Computed values

[RPBE] Bi₃SbSe₂Te₄, nanosheet: calculated Eg (direct) = 1.227 eV
[PET-OMAD-S (machine-learned potential)] wurtzite InN: volume = 15.5 A^3/atom [experiment: volume 15.39 Å³/atom (diffraction)]
[Vashishta (force field)] zinc-blende InP, -3% (001) biaxial strain: volume = 24.7 A^3/atom [experiment: unstrained InP (F-43m): volume 25.27 Å³/atom (diffraction)]
[PBE] hexagonal intermetallic Au₂In [P6₃/mmc] (remark: without LO-TO splitting): top zone-centre optical mode = 139 cm^-1
[LAK] hexagonal intermetallic CaMg₄Mn [P6̄m2]: density of states within about 0.4 eV of the Fermi energy = 0.558 states/eV per atom, spin polarization ratio near the Fermi energy = -12.77 %, maximum site-projected spin moment = 4.400 μB
[HSE06] trigonal aluminum gallium nitride AlGa₂N₃ [P3m1]: calculated band gap Eg = 3.43 eV [experiment: AlGa2N3 (alloy, P63mc): band gap 4.09 eV (film, photoluminescence peak)]
[PET-OMat-S (machine-learned potential)] rhombohedral hafnium zirconium nitride HfZr₃N₄ [R3̄m], under uniaxial strain of -0.75% in the [0001] direction: energy relative to the unstrained structure = 0.550 meV atom⁻¹, uniaxial stress (tension positive) = -1.954 GPa
[LDA] L10 NiPt [P4/mmm], (001)-layered antiferromagnetic order (remark: doubtful: it includes the strain energy of another functional's geometry): energy with respect to the ferromagnetically initialized state = -5.79 meV per Ni atom